DFT results

tetragonal intermetallic PtZn8 (space group I4/mmm) (constrained to the PtPd8 lattice) was studied in SOGGA11, where its theoretical bandgap equals 0.00 eV.

Within DFT (PBEsol), tetragonal intermetallic PtRhCo8 (space group P4/m) (+3% biaxial strain in (001), no Poisson relaxation) is found to have a theoretical bandgap of 0.00 eV.

tetragonal In3GaSb4 (indium gallium antimonide) (space group I-42m) (ε_[110] = +2%, uniaxial) was studied in hybrid DFT (HSE06), where its theoretical bandgap equals 0.20 eV.

orthorhombic Pb2HfZrF12 (lead hafnium zirconium fluoride) (space group C222) was studied in PBE0-1/3, where its theoretical bandgap equals 8.00 eV.

trigonal GaBiSe2Te (space group P3m1) (+1.6% biaxial strain in (0001), no Poisson relaxation) was studied in r2SCAN+D3(BJ), where its theoretical bandgap equals 0.00 eV.

Within PBE0, trigonal Cd5BeS3Se3 (space group P3m1) is found to have a theoretical bandgap of 2.43 eV.

rhombohedral GaBPAs (space group R3m) was studied in DD-RSH-CAM, where its theoretical bandgap equals 1.31 eV.

Sn2Ge3Se5 (space group Immm) (-1.5% biaxial strain in the (001) plane) was studied in hybrid DFT (HSE06), where its theoretical bandgap equals 0.00 eV. Experimentally, Sn0.40Ge0.60Se (Pnma) has a band gap of 1.05 eV (nanostructure, diffuse reflectance).

Within hybrid DFT (HSE06), orthorhombic WAlO4 (tungsten aluminum oxide) (space group Cmmm) ((001) biaxial strain, ε = -0.75%) is found to have a theoretical bandgap of 0.00 eV.

Within DFT (r2SCAN), Ga2AlB2N5 (space group Imm2) is found to have a theoretical bandgap of 3.43 eV.

Within AM05, β-PbO2 (space group P42/mnm) (strained +4.5% in shear between [001] and [110]) is found to have a theoretical bandgap of 0.00 eV. Measurements on unstrained PbO2 (β, P42/mnm) find an optical gap of 1.7 eV.

Ru3Co2 (space group I4/mmm) was studied in DFT (r2SCAN) (remark: doubtful: it relaxed to a cell whose proportions differ from the given one's by over 8%), where its theoretical bandgap equals 0.00 eV.

Within M05-2X, InAl5NAs5 (space group P3m1) is found to have a theoretical bandgap of 2.05 eV.

orthorhombic Cu2ZnSiTe2Se2 (space group Fmm2) (at p = 8 GPa) was studied in GW (G₀W₀@HSE06), where its theoretical bandgap equals 1.12 eV.

Within hybrid DFT (HSE06), tetragonal Pb2Zn2SeTe3 (space group P-4m2) (at p = 3 GPa) (remark: doubtful: the gap is so narrow that the bands may be crossed or inverted) is found to have a theoretical bandgap of 0.12 eV.

Within DFT (PBEsol), cubic LiLaNiSi (lithium lanthanum nickel silicide) (space group F-43m) is found to have a theoretical bandgap of 0.38 eV.